Co5GeB2 in I4/mcm, No. 140 by DFT-r2SCAN -> enthalpy of formation -0.13 eV atom⁻¹
AgSbTeO6 in P312, No. 149 by DFT-r2SCAN -> enthalpy of formation -1.08 eV atom⁻¹
Mo3Hf13N16 in R3m, No. 160 by DFT-r2SCAN -> enthalpy of formation -1.62 eV atom⁻¹
Co7Ga in Fm-3m by DFT-r2SCAN -> enthalpy of formation 0.00 eV atom⁻¹
TaSc2S6 in R-3, No. 148 by r2SCAN+D4 -> enthalpy of formation -1.55 eV atom⁻¹
Al2InAs3 in Cmc2_1, No. 36 by r2SCAN+rVV10 -> enthalpy of formation -0.52 eV atom⁻¹
ThCeO4 in I4_1/amd, No. 141 by r2SCAN+rVV10 -> enthalpy of formation -4.00 eV atom⁻¹
Co3Si in Fm-3m, No. 225 by DFT-r2SCAN -> enthalpy of formation -0.24 eV atom⁻¹
TaHfSi2 in P2_1/m, No. 11 by DFT-r2SCAN -> enthalpy of formation -0.64 eV atom⁻¹
OsIr5Ni10Te32 in C2/m, No. 12 by DFT-r2SCAN -> enthalpy of formation -0.24 eV atom⁻¹
Al3VO6 in R3 by r2SCAN+U -> enthalpy of formation -3.15 eV atom⁻¹
Na2GaTeO4F3 in Imma by DFT-r2SCAN -> enthalpy of formation -2.10 eV atom⁻¹
NiC2O4 in P21/c by r2SCAN+U -> enthalpy of formation -1.30 eV atom⁻¹; vs experiment: formation enthalpy = -857.1 kJ/mol (National Bureau of Standards tables' recommended value)
Sc21CsTe32 in C2/m, No. 12 by r2SCAN+rVV10 -> enthalpy of formation -1.38 eV atom⁻¹
Hg6InAs3Se12 in R3m by r2SCAN+rVV10 -> enthalpy of formation -0.19 eV atom⁻¹
Mg2GaPN4 in Pmn21 by DFT-r2SCAN -> enthalpy of formation -0.97 eV atom⁻¹
Cd14GeTe16 in Pmm2 by r2SCAN+rVV10 -> enthalpy of formation -0.45 eV atom⁻¹
lead(II) zirconate in Amm2, No. 38 by DFT-r2SCAN -> enthalpy of formation -2.71 eV atom⁻¹
Ag12Hg6SnGe6S23 in P1 by r2SCANh -> enthalpy of formation -0.30 eV atom⁻¹
Sr2GaCrO6 in Fm-3m by r2SCAN+U -> enthalpy of formation -2.52 eV atom⁻¹
BP in P63mc by r2SCAN+rVV10 -> enthalpy of formation -0.49 eV atom⁻¹; vs experiment: BP (F-43m): formation enthalpy = -115 kJ/mol (give or take 0.024, from β-rhombohedral boron and white phosphorus, at 298 K, by fluorine combustion calorimetry)
ordered W0.25Mo0.75 in Fm-3m, No. 225 by DFT-r2SCAN -> enthalpy of formation 0.00 eV atom⁻¹
GaMnO3 in P-1, No. 2 by DFT-HSE06 -> enthalpy of formation -1.93 eV atom⁻¹
Ag2CdSiS4 in I-4 by r2SCAN+rVV10 -> enthalpy of formation -0.56 eV atom⁻¹
Ba3WO6 in Fm-3m by r2SCAN+rVV10 -> enthalpy of formation -2.90 eV atom⁻¹
TaSe2 in P-6m2 by r2SCAN+rVV10 -> enthalpy of formation -0.94 eV atom⁻¹
Y7Cu16Sc8BTe32 in Cm by HSEsol -> enthalpy of formation -0.94 eV atom⁻¹
Rh2Cr in P6_3/mmc, No. 194 by DFT-r2SCAN -> enthalpy of formation -0.10 eV atom⁻¹
Ba11Ti8O26(O2) in Pmmm by r2SCAN+U+rVV10 -> enthalpy of formation -3.27 eV atom⁻¹
LiMgZrAl in F-43m by DFT-r2SCAN -> enthalpy of formation -0.04 eV atom⁻¹
Hf2Nb3AlSi2As in Pnma by DFT-r2SCAN -> enthalpy of formation -0.74 eV atom⁻¹
Al3S4Cl in C2, No. 5 by DFT-r2SCAN -> enthalpy of formation -1.28 eV atom⁻¹